DFT results

## chalcopyrite ZnSnN2 (space group I-42d), -1% uniaxial strain along [001]
PET-MAD-S 1.6 (machine-learned potential) results
V/N: 13.4 A^3/atom

## K4InIBr4 (space group I4/m)
r2SCAN results
electron effective mass: 0.36 m_e

## Hf2ZrN2 (space group C2/m)
rev-vdW-DF2 results
average DOS within approximately ±0.4 eV of the Fermi level: 0.429 states/eV per atom

## PdNiTe4 (space group P2/m)
HSE06+D3(BJ) results
incompressibility: 78 GPa

## zinc-blende ZnS, (110) biaxial strain, ε = +0.8%
vdW-DF3-opt1 results
V/N: 19.5 A^3/atom
experiment: unstrained ZnS (F-43m): volume = 19.84 Å³/atom (diffraction)

## NaGaIn2Br6 (space group R-3)
r2SCAN results
crystallographic density Dx: 4.296 g/cm3
nearest-neighbor distance averaged over all atoms: 2.743 Å
unit-cell parameter a: 7.834 Å
unit cell dimension c: 17.49 Å
avg. 1NN shell distance (Br site): 2.550 Å

## Ba2TiSnS6 (space group Fm-3m)
PBEsol results
remark: without LO-TO splitting
maximum zone-center phonon frequency (no LO-TO splitting): 412 cm-1

## Zn4S3Se (space group P-4m2), external pressure of 4 GPa
PBEsol results
static εr: 8.8

## MgBeSi2P4 (space group I-4)
PBEsol results
lowest Γ-point phonon frequency excluding acoustic modes (imaginary reported as negative): 130.8 cm-1

## SrZrPd2 (space group P4/mmm), (001) biaxial strain, ε = -1.5%
rev-vdW-DF2 results
average DOS within approximately ±0.2 eV of the Fermi level: 0.675 states/eV per atom
average Fermi velocity: 4.014 10⁵ m/s
E_strained − E_unstrained: 4.845 meV/atom
avg. in-plane stress (+ = tension): -2.292 GPa

## MgVI4 (space group R-3m), ε_[11-20] = +1.2%, uniaxial
rVV10 results
lowest Γ-point phonon frequency excluding acoustic modes (imaginary reported as negative): 18.88 cm-1

## ZnLaYAl (space group F-43m)
r2SCAN results
lowest Γ-point phonon frequency excluding acoustic modes (imaginary reported as negative): 106.8 cm-1

## CuZnHgBSe4 (space group I-4)
MACE-MPA-0 (machine-learned potential) results
V/N: 21.9 A^3/atom

## Ni2BiPO7 (space group Cm), on the lattice of Ni2VPO7
PBEsol results
remark: without LO-TO splitting
maximum zone-center phonon frequency (no LO-TO splitting): 1157 cm-1

## ScMo5 (space group C2/m), (001) biaxial strain, ε = -0.75%
HSE06 results
calculated band gap Eg: 0.00 eV

## InGaN2 (space group R-3m), external pressure of 1.5 GPa
PBEsol results
lowest Γ-point phonon frequency excluding acoustic modes (imaginary reported as negative): 129.3 cm-1
average κL at 300 K: 6.003 W/(m K)
phonon thermal conductivity κph in the plane normal to c at 300 K: 5.529 W/(m K)
κL along the c axis at 300 K: 6.952 W/(m K)
isotropic average of the lattice thermal conductivity tensor at 300 K in the absence of isotopic disorder: 6.015 W/(m K)

## Ge2LaNbO6 (space group R3)
r2SCAN results
remark: doubtful: it includes the strain energy of another functional's geometry
E_form: -2.30 eV per atom

## PbAl2S4 (space group I422)
optB88-vdW results
directionally averaged hole effective mass (harmonic mean): 1.186 m_e
G_Hill: 21.87 GPa
Young's modulus E in the Hill approximation: 55.54 GPa
elastic constant C11: 57.22 GPa
elastic constant C12: 28.99 GPa

## TiAs2S6 (space group R3), (0001) biaxial strain, ε = +0.75%
rVV10 results
lowest Γ-point phonon frequency excluding acoustic modes (imaginary reported as negative): 85.70 cm-1

## Hf2SnS6 (space group P-3m1), external pressure of 1.5 GPa
optB88-vdW results
V/N: 21.6 A^3/atom

## ScCdAlO4 (space group R3m)
HSE06+BSE results
exciton binding energy (lowest direct state): 0.658 eV
energy of the lowest optically active exciton: 3.068 eV
refractive index at 589 nm including excitonic effects: 2.088

## TiAu5 (space group P-62m)
HISS results
V/N: 17.0 A^3/atom

## Y2Sb (space group P4/nmm)
r2SCAN results
electron-phonon resistivity at 300 K: 50.3 μΩ-cm

## Sc2Se2Te (space group Immm)
PET-OMAD-S (machine-learned potential) results
V/N: 25.7 A^3/atom